DFT results

Task: estimate the LDA+U result for tetragonal strontium titanium lead oxide (Sr₂TiPbO₆) in No. 123 (P = 5 GPa).
Answer: calculated electronic band gap 1.31 eV

Task: estimate the HSE06 result for tetragonal PbLi₂GeS₄ in No. 82 (-2% isotropic strain within the (001) plane).
Answer: calculated electronic band gap 2.01 eV
When unstrained PbLi2GeS4 (I-42m) is measured, the band gap is 2.41 eV.